First-principles data

* W3Nb (Immm): HSE06 heat of formation -0.06 eV atom⁻¹
* TaNbN2 (P-62m): r2SCAN+SOC (remark: doubtful: it includes the strain energy of another functional's geometry) heat of formation -1.33 eV atom⁻¹
* ZnMgSrF6 (P312): PBEsol heat of formation -3.27 eV atom⁻¹
* Sc2AsSe (R-3m): PBEsol heat of formation -1.60 eV atom⁻¹
* InBa2O4 (I4/mmm): PBEsol heat of formation -2.11 eV atom⁻¹
* HfTi3Ir2Al16 (I4mm): PBEsol heat of formation -0.48 eV atom⁻¹
* ordered In0.4Ga0.6P (I-4m2): PET-OMat-S (machine-learned potential) heat of formation -0.32 eV atom⁻¹
* InHgTlBr3Cl3 (P1): LDA (remark: doubtful: it includes the strain energy of another functional's geometry) heat of formation -1.00 eV atom⁻¹
* Sr8Pd5Au (I-4): PBEsol heat of formation -0.48 eV atom⁻¹
* ordered Ba2SiSe0.5S3.5 (P1): r2SCAN heat of formation -1.88 eV atom⁻¹
* Cu5ScY4 (P4/mmm): HSE06 (remark: doubtful: it includes the strain energy of another functional's geometry) heat of formation -0.25 eV atom⁻¹
* CuAlSeTe (Cc): PBEsol+D3(BJ) (remark: doubtful: it includes the strain energy of another functional's geometry) heat of formation -0.28 eV atom⁻¹
* ordered Ba1.5Sr0.5Au3 (Amm2): PBEsol heat of formation -0.67 eV atom⁻¹
* Zn4AuAgY6 (I4/mmm): PET-MAD-S 1.6 (machine-learned potential) heat of formation -0.48 eV atom⁻¹
* ordered Hf0.875Ti0.125C (C2/m): LDA heat of formation -1.05 eV atom⁻¹
* Ag5MgSr (I-4m2): r2SCAN heat of formation -0.20 eV atom⁻¹
* ordered AgInTe1.5Se0.5 (C2): HSE06 heat of formation -0.45 eV atom⁻¹
* HfTe4 (P4/mcc): PET-OMat-S (machine-learned potential) heat of formation -0.53 eV atom⁻¹
* VGe2 (P6222): PET-MAD-S 1.6 (machine-learned potential) heat of formation -0.12 eV atom⁻¹
* In4AuAgYb2 (Amm2): PBEsol (remark: doubtful: two programs disagree under PBEsol) heat of formation -0.47 eV atom⁻¹
* Sn2Ga3FeSc3 (P-62m): r2SCAN+rVV10 heat of formation -0.51 eV atom⁻¹
* Cu2CoSc3 (P4/mmm): MS-B86bl (remark: doubtful: it includes the strain energy of another functional's geometry) heat of formation -0.32 eV atom⁻¹
* Re3Fe3AlGa (Fmmm): r2SCAN heat of formation 0.03 eV atom⁻¹
* GaIn2BiS6 (P21/m): HSE06 heat of formation -0.64 eV atom⁻¹
* Rh3IrV12 (Fm-3): r2SCAN heat of formation -0.42 eV atom⁻¹
* Co5WTi3Ta3 (Imm2): MACE-MPA-0 (machine-learned potential) heat of formation -0.21 eV atom⁻¹
* Sn2VHfO8 (Immm): HSE06 heat of formation -2.35 eV atom⁻¹
* InCaF6 (Fm-3m): vdW-DF3-opt1 (remark: doubtful: it includes the strain energy of another functional's geometry) heat of formation -2.67 eV atom⁻¹
* PtNi (P2/m): r2SCAN heat of formation -0.10 eV atom⁻¹ [measured: PtNi (P4/mmm): formation enthalpy = -19 kJ/mol (298 K, calorimetry)]
* AlHf5 (P-62m): PBEsol heat of formation -0.12 eV atom⁻¹
* Sc3Zr3MnSb2 (P-62m): r2SCAN+rVV10 (remark: doubtful: it includes the strain energy of another functional's geometry) heat of formation -0.60 eV atom⁻¹
* Pb2SrTe3 (Immm): r2SCAN heat of formation -1.01 eV atom⁻¹